HfV3C2N2 (space group P3m1, no. 156), constrained to the HfTa3C2N2 lattice | LDA | net magnetic moment μ: 0.12 Bohr magnetons per atom
Heusler FeCo2Ge (space group Fm-3m) | LDA | net magnetic moment μ: 1.30 Bohr magnetons per atom; vs observed: saturation moment per atom = 1.385 μB (full-Heusler)
NiC2N2SeS (space group Cm, no. 8), +3% uniaxial strain parallel to [010] | TASK | net magnetic moment μ: 0.29 Bohr magnetons per atom
D03 Fe3Ge, +1.2% uniaxial strain parallel to [111] | PBEsol | net magnetic moment μ: 1.28 Bohr magnetons per atom; vs observed: unstrained Fe3Ge (Fm-3m): saturation moment per atom = 1.323 μB (saturation magnetisation)
KGdTe2 (space group R-3m, no. 166) | r2SCAN | net magnetic moment μ: 1.75 Bohr magnetons per atom
Fe6AlGe (space group P4/mmm, no. 123) | HISS (remark: doubtful: it relaxed to a cell whose proportions differ from the given one's by over 8%) | net magnetic moment μ: 2.24 Bohr magnetons per atom
double perovskite LiLa2RuO6 | AM05 (remark: not the ground state) | net magnetic moment μ: 0.30 Bohr magnetons per atom
InRh2NiC (space group P4/mmm, no. 123), constrained to the MgRh2NiC lattice | PBEsol | net magnetic moment μ: 0.00 Bohr magnetons per atom
CrMn2Ni (space group P4/mmm, no. 123), under uniaxial strain of +1.5% in the [100] direction, other dimensions fixed | optB88-vdW (remark: doubtful) | net magnetic moment μ: 1.19 Bohr magnetons per atom
Ti3Te4 (space group R-3m, no. 166) | rVV10 | net magnetic moment μ: 0.47 Bohr magnetons per atom
Ni7Ge (space group Fm-3m, no. 225), (001) biaxial strain, ε∥ = +3.6%, ε⊥ = 0 | r2SCAN | net magnetic moment μ: 0.50 Bohr magnetons per atom
TiPdAs (space group P-62m) | MS-PBEl | net magnetic moment μ: 0.22 Bohr magnetons per atom
SrCo3Ga2 (space group P6/mmm) | r2SCAN (remark: doubtful) | net magnetic moment μ: 0.60 Bohr magnetons per atom
CoPd7 (space group Fm-3m) | BLYP (remark: doubtful) | net magnetic moment μ: 0.47 Bohr magnetons per atom
Pt2CoAl (space group P4/mmm, no. 123) | HSE12 | net magnetic moment μ: 0.52 Bohr magnetons per atom
MnGa4 (space group Pnnm) | PBEsol (remark: not the ground state) | net magnetic moment μ: 0.62 Bohr magnetons per atom
TiAlGe (space group P-62m, no. 189) | HSE06 | net magnetic moment μ: 0.20 Bohr magnetons per atom
MoTlOCl4 (space group C2), -0.75% biaxial strain in the (100) plane | vdW-DF-C09 | net magnetic moment μ: 0.14 Bohr magnetons per atom
Co4Ti3Mn (space group Im-3m, no. 229) | r2SCAN | net magnetic moment μ: 0.84 Bohr magnetons per atom
Fe4Al3Si (space group P4/mmm, no. 123) | PBEsol+SOC | net magnetic moment μ: 0.20 Bohr magnetons per atom
CaFe2Si2 (space group Fmmm) | r2SCAN | net magnetic moment μ: 0.81 Bohr magnetons per atom
GdAgTe2 (space group P-421m) | PBEsol | net magnetic moment μ: 0.00 Bohr magnetons per atom
CrN (space group P-62m, no. 189) | optB88-vdW | net magnetic moment μ: 0.49 Bohr magnetons per atom
VSn2S2Se4 (space group P3m1), on the lattice of TaSn2S2Se4 | HSE06 | net magnetic moment μ: 0.11 Bohr magnetons per atom